DFT results

Compound, Symmetry, Case, Functional, Theoretical energy band gap [eV], measured
AlCu₂Ti₃, "Pmmn, #59", -, AM05, 0.00, -
Cd₄S₃Se₃Zn₂, "P3m1, #156", -, HSE06@PBE, 1.62, -
GeSi, "Cm, #8", -, WC, 0.18, "Si0.5Ge0.5 (alloy, amorphous): optical gap = 1.45 eV (film, hydrogenated a-Si,Ge:H, about 50 at.% Ge, glow discharge, Tauc plot)"
Te, Pm-3m, +3% shear strain between [110] and [001], DFT-PBE, 0.00, unstrained Te (P3221): band gap = 0.33 eV